DFT results

Compound  Symmetry  System  Theory  Remark  Result  measured
As2GaIn3Sb2  R3m, #160  -0.5% uniaxial strain parallel to [11-20]  PBE  -  volume per atom 31 Å³ per atom  -
zincblende cobalt mononitride  -  -  PBE  -  density of states within about 0.2 eV of the Fermi energy 0.738 states/eV per atom; average vF 4.927 10⁵ m/s  -
Pb2STe  P4/mmm, #123  +5.4% shear, axes [110] and [001]  HSE06  -  calculated direct band gap 0.499 eV  -
Au3Be3LiMn  R3, #146  -  PET-OMat-S (machine-learned potential)  -  E_form -0.1 eV/atom  -
N8Si5Ti  F-43m, #216  -  PBEsol  -  mass per unit volume 4.073 g/cc; avg. NN distance rNN 1.850 Å; lattice parameter a 7.883 Å; Ti-site bond length averaged over the 4 nearest neighbours 1.881 Å  -
GaInTe2  I222, #23  under biaxial strain of -1% in the (010) plane  PBEsol  -  maximum distance from Te to its first-shell neighbors 2.808 Å; relative change in the (010) interplanar spacing 0.824 %  -
NbO6Pb2Zr  P4/mmm, #123  -  MACE-MPA-0 (machine-learned potential)  without LO-TO splitting  top zone-centre optical mode 615 cm^-1  -
SiO2  P212121  +1.5% biaxial strain in the (100) plane  PBE  -  volume per atom 16 Å³ per atom  unstrained SiO2 (P212121): volume 15.57 Å³/atom (diffraction)
Ge3Sn  Cmcm, #63  -  PBE  -  lowest ω_opt(Γ) (< 0 if imaginary) 44.47 cm^-1  -
Al2PSb  P3m1  -  optB88-vdW  -  calculated direct band gap 0.514 eV  -
SnGe3Si2N8  Imm2  +2% biaxial strain in the (001) plane  HSE06@PBE  -  calculated direct band gap 3.187 eV  -
Ni2RuSi6  P-3m1, #164  under biaxial strain of +2.4% in the (0001) plane  PBEsol  -  relative change in the (0001) interplanar spacing -1.559 %  -